First-principles data

Pt2Pd4Ge3 (space group Amm2) | rSCAN | calculated band gap: 0.00 eV
Ga2SeS (space group P3m1), isolated sheet, 1L nanosheet | PBE+D3(BJ) | mean distance to the nearest neighbour: 2.420 Å | height between the outermost atoms: 4.750 Å | lattice constant a: 3.692 Å
Al2TeSe (space group R3m), sheet, 2 layers | PBE+D3(BJ) (remark: doubtful) | ionization potential: 5.36 eV
BN (space group F-43m) | PET-OMAD-S+D3(BJ) (machine-learned potential) | shear modulus (Hill average): 342.3 GPa | Young's modulus (Hill average): 785.9 GPa | elastic constant C11: 717.8 GPa | elastic constant C12: 199.0 GPa | elastic constant C44: 412.1 GPa | Poisson's ratio (Hill average): 0.148 [expt.: shear modulus = 399 GPa (zincblende, single crystal, Brillouin scattering), Young's modulus = 850 GPa (cubic, ceramic, 298 K), C11 = 820 GPa, C12 = 190 GPa (cubic (c-BN)), C44 = 480 GPa (cubic), Poisson's ratio = 0.12 (cubic, polycrystal, 298 K)]
InGaSe2, sheet | DFT (r2SCAN) (remark: doubtful) | electron affinity: 3.54 eV
GaSe, isolated sheet | DFT (r2SCAN) | ionization potential: 6.04 eV
LiNa5 (space group P-3m1) | PET-MAD-S 1.6 (machine-learned potential) | formation energy: 0.02 eV/atom
GaAlIn2O6 (space group Cm), neutral antisite Ga on the In sublattice (site 1 of 2), cell size N_atoms = 30 | DFT (PBEsol) | mean outward shift of the defect site's first shell of neighbours: -0.124 Å | largest shift of a host atom: 0.166 Å